Calculated properties

MoWS4 [P-6m2], neutral interstitial sulfur, under -3% of biaxial strain in the (0001) plane, 24-atom cell by DFT-PBE -> computed width of the largest electronic gap close to E_F 0.687 eV, computed HOMO-LUMO gap 0.687 eV; vs experiment: undoped MoWS4 (alloy, P63/mmc): band gap = 1.4 eV (photoluminescence at ambient conditions)
La2Ti2O7 [Cmc21], N substituting for O (site 2 of 7), 7.14% N by r2SCAN0 (remark: doubtful) -> computed width of the largest electronic gap close to E_F 3.067 eV; vs experiment: undoped La2Ti2O7 (monoclinic perovskite, P21): band gap = 3.8 eV
2H-SiC [P6_3mc], neutral carbon monovacancy, under +1.5% of biaxial strain in the (0001) plane, 36-atom cell by DFT-HSE06 -> computed width of the largest electronic gap close to E_F 2.025 eV, computed HOMO-LUMO gap 0.000 eV; vs experiment: undoped SiC (2H, P63mc): band gap = 3.2 eV
Pt4SeS7, neutral selenium on the sulfur site (site 3 of 3) in a sheet, 36-atom cell by GFN1-xTB (tight binding) -> computed width of the largest electronic gap close to E_F 1.388 eV, computed HOMO-LUMO gap 1.388 eV
Tl3AsSe2S [Cm] by HSE03 -> computed width of the largest electronic gap close to E_F 1.110 eV, computed HOMO-LUMO gap 1.110 eV
w-BN [P63mc], Ti substituting for B, 1 in 24 by WC -> computed width of the largest electronic gap close to E_F 2.983 eV, computed HOMO-LUMO gap 0.000 eV; vs experiment: undoped BN (adamantine): band gap = 6.5 eV (300 K)
CuAu-ordered Ga2AsSb [P-4m2] by DFT-r2SCAN -> computed width of the largest electronic gap close to E_F 0.256 eV, computed HOMO-LUMO gap 0.256 eV; vs experiment: GaAs0.5Sb0.5 (alloy, F-43m): band gap = 0.81 eV
SnMg2SiN4 [I-4] by HSE06@PBE -> computed width of the largest electronic gap close to E_F 3.546 eV, computed HOMO-LUMO gap 3.546 eV
YRbS2 [R-3m] by DFT-PBEsol -> computed width of the largest electronic gap close to E_F 2.231 eV, computed HOMO-LUMO gap 2.231 eV; vs experiment: YRbS2 (R-3m): band gap = 4.04 eV (doped, band edge in photoluminescence excitation)
BiSb3S3Te3, tin dopant on an antimony site (site 2 of 3) in a sheet, 1 in 6 by LAK (remark: doubtful: the moment doesn't fit the electron count, so bands are partly filled on this k-mesh) -> computed width of the largest electronic gap close to E_F 0.325 eV, computed HOMO-LUMO gap 0.000 eV
Al5PAs4 [Cm] by MS2 -> computed width of the largest electronic gap close to E_F 1.785 eV, computed HOMO-LUMO gap 1.785 eV
Ge3Si7 [Imm2], neutral germanium on the silicon site (site 4 of 4), 30-atom cell by r2SCAN0 -> computed width of the largest electronic gap close to E_F 1.943 eV, computed HOMO-LUMO gap 1.943 eV; vs experiment: Si0.7Ge0.3 (alloy, amorphous): optical gap = 1.5 eV (film, hydrogenated (a-SiGe:H), Tauc plot)
β-Si3N4, antimony dopant on a silicon site, 1 in 12 by DFT-HSE06 -> computed width of the largest electronic gap close to E_F 2.790 eV, computed HOMO-LUMO gap 0.000 eV; vs experiment: undoped Si3N4 (amorphous): band gap = 4.8 eV (photoelectron spectroscopy)
Cd6S5Se [P3m1], As substituting for Se, 1 in 4 by DFT-PBEsol (remark: doubtful: the moment doesn't fit the electron count, so bands are partly filled on this k-mesh) -> computed width of the largest electronic gap close to E_F 0.280 eV, computed HOMO-LUMO gap 0.000 eV
CuAu-ordered AlGaN2, neutral gallium monovacancy, 32-atom cell by DFT-PBEsol -> computed width of the largest electronic gap close to E_F 1.965 eV, computed HOMO-LUMO gap 0.415 eV
GeSi3O8 [C2] by DFT-PBE -> computed width of the largest electronic gap close to E_F 4.851 eV, computed HOMO-LUMO gap 4.851 eV
Li2SiO3 [Cmc21] by PBE0@PBE -> computed width of the largest electronic gap close to E_F 7.962 eV, computed HOMO-LUMO gap 7.962 eV
GaAl3O6 [R3], silicon dopant on a gallium site, 1 in 4 by DFT-PBEsol -> computed width of the largest electronic gap close to E_F 4.584 eV, computed HOMO-LUMO gap 0.000 eV; vs experiment: GaAl3O6 (alloy, R-3c): band gap = 7.88 eV (film, XPS energy-loss onset)
SnSe2, neutral Sn vacancy in a sheet, under +0.5% of biaxial strain in its plane, 36-atom cell by DFT-HSE06 -> computed width of the largest electronic gap close to E_F 1.099 eV, computed HOMO-LUMO gap 1.099 eV
NbLi4KO5 [P-1], tungsten dopant on a niobium site, 1 in 4 by DFT-HSE06 -> computed width of the largest electronic gap close to E_F 3.428 eV, computed HOMO-LUMO gap 1.764 eV, total magnetization of the cell 1 μ_B, highest spin magnetic moment among all atomic sites 0.400 μ_B
AlGaInP3 [P3m1], neutral gallium on the indium site (site 2 of 2), 36-atom cell by DFT-PBE -> computed width of the largest electronic gap close to E_F 0.986 eV, computed HOMO-LUMO gap 0.986 eV
Ge3SSeTe [Cm], neutral Te interstitial, under -1.5% of biaxial strain in the (11-20) plane, 24-atom cell by DFT-PBE -> computed width of the largest electronic gap close to E_F 0.224 eV, computed HOMO-LUMO gap 0.224 eV
tetragonal NbLaO4, neutral argon interstitial, 24-atom cell by DFT-PBEsol -> computed width of the largest electronic gap close to E_F 3.341 eV, computed HOMO-LUMO gap 3.341 eV; vs experiment: undoped NbLaO4 (monoclinic fergusonite, C2/c): band gap = 4.35 eV (powder, UV-vis diffuse reflectance)
sulvanite Cu3NbS4 [P-43m], P substituting for S, 25% P by DFT-PBEsol -> computed width of the largest electronic gap close to E_F 1.464 eV, computed HOMO-LUMO gap 0.000 eV